crystal & space group & system & theory & remark & result & experimental value \\
\hline
TiSiC2 & R3m & on the lattice of ZrSiC2 & DFT (PBE) & - & average electron effective mass 0.82 mₑ & - \\
Ru2Co & P-3m1, no. 164 & - & DFT (PBE) & - & magnetization M 0.42 μB/atom & - \\
cubic SrHfO3 & Pm-3m, no. 221 & - & DFT (PBE) & - & Voigt-Reuss-Hill Poisson ratio ν_VRH 0.246; longitudinal sound velocity vl (polycrystalline) 6.347 km s⁻¹; S-wave velocity of the polycrystalline material 3.684 km s⁻¹; elastic Debye temperature θD 502.9 K & SrHfO3 (orthorhombic perovskite, Pnma): longitudinal speed of sound = 6118 m/s, or 6.118 km/s (ceramic, 298 K, 91% dense, ultrasonic pulse-echo), transverse speed of sound = 3531 m/s (ceramic, 298 K, 91% dense, ultrasonic pulse-echo), Debye temperature = 490 K (ceramic, from elastic constants, 91% dense, ultrasonic pulse-echo) \\
WMo3STe7 & Pm, no. 6 & - & DFT-LDA & doubtful: it includes the strain energy of another functional's geometry & formation energy from the elements -0.28 eV atom⁻¹ & - \\
matlockite-type CaFCl & - & ε_biax = +2.4% in the (100) plane & AM05 & - & cell volume per atom 17.6 Å³ per atom & unstrained CaFCl (P4/nmm): volume = 17.23 Å³/atom (diffraction) \\
PbZrO3 & Pm-3m, no. 221 & using the PbTiO3 cell parameters & vdW-DF & - & B0 283 GPa & PbZrO3 (orthorhombic (I), Pbam): bulk modulus = 154 GPa (Birch-Murnaghan fit with K' fixed at 4, high-pressure X-ray diffraction) \\
CaCu2O4 & I41/a, no. 88 & ε_biax = -3% in the (001) plane & r2SCAN meta-GGA & - & average electron effective mass 2.36 mₑ & - \\
CoNiCuAl3 & Cmcm, no. 63 & - & SevenNet-0 (machine-learned potential) & doubtful: it relaxed to a cell whose proportions differ from the given one's by over 8%; without LO-TO splitting & ω_max(Γ) 383 cm^-1 & - \\
CdZnS2 & R-3m, no. 166 & - & SevenNet-0 (machine-learned potential) & - & formation energy from the elements -0.50 eV atom⁻¹ & - \\
Ru11Mo & Pmm2, no. 25 & ε_[100] = +3%, uniaxial & vdW-DF-C09 & - & average DOS within approximately ±0.4 eV of the Fermi level 0.880 states/eV per atom & - \\
Sn4S5Se3 & - & atomically thin sheet & SCAN & doubtful & ionization energy 6.39 eV & - \\
Mo3ReS5Se3 & Pm, no. 6 & ε_biax = -0.75% in the (001) plane & PBE+D3(BJ) & doubtful: the cell may not be fully relaxed & average DOS within approximately ±0.4 eV of the Fermi level 0.275 states/eV per atom; strain energy 3.121 meV atom⁻¹; average in-plane stress (tensile positive) -1.325 GPa & - \\
C14 SrMg2 & P63/mmc & on the lattice of BaMg2 & DFT (PBE) & - & average DOS within approximately ±0.4 eV of the Fermi level 0.729 states/eV per atom & - \\
SrCu2O3 & Cmmm, no. 65 & ε_biax = -3.6% in the (010) plane & DFT (PBE) & - & average DOS within approximately ±0.2 eV of the Fermi level 0.331 states/eV per atom & - \\
Si2SeCTe5 & P3m1, no. 156 & - & rev-vdW-DF2 & - & formation energy from the elements 0.51 eV atom⁻¹ & - \\
NaYNi4Si2 & P-6m2, no. 187 & - & r2SCAN meta-GGA & - & average DOS within approximately ±0.2 eV of the Fermi level 0.574 states/eV per atom & - \\
Sn3Ge3N8 & Pm, no. 6 & - & DFT (PBEsol) & doubtful & reciprocal of the direction-averaged inverse hole effective mass 2.576 mₑ & - \\
Ta2Te5 & I4/mmm, no. 139 & - & DFT (PBE) & - & average DOS within approximately ±0.2 eV of the Fermi level 0.664 states/eV per atom & - \\
MgHgZnTe3 & P3m1, no. 156 & P3m1 ordered phase, 50% dissimilar pairs & PBEsol+D3 & - & calculated band gap 0.78 eV & - \\
Zr3TiO8 & I-42m, no. 121 & ε_biax = +2% in the (110) plane & GW (G0W0 from PBE) & - & calculated band gap 5.21 eV & - \\
HfWN2 & P-6m2, no. 187 & ε_[0001] = +1.2%, uniaxial & DFT (PBEsol) & - & a-axis lattice constant 2.913 Å; c-axis lattice parameter 5.922 Å; density ρ 14.90 g/cm^3; mean nearest-neighbour (NN) spacing 2.195 Å; shortest W–neighbor distance in the first coordination shell 2.147 Å; maximum first-shell bond length around tungsten 2.147 Å & - \\
Ti2Mo2CN3 & P3m1, no. 156 & ε_[0001] = -1.5%, uniaxial & DFT (PBE) & doubtful & magnetization M 0.15 μB/atom & - \\
PtNiGe2 & Pmc21, no. 26 & ε_[001] = -3%, uniaxial & r2SCAN meta-GGA & - & cell volume per atom 14.7 Å³ per atom & - \\
Cs2NaAuCl6 & I4/mmm & - & DFT (PBE) & doubtful & reciprocal of the direction-averaged inverse hole effective mass 2.353 mₑ & - \\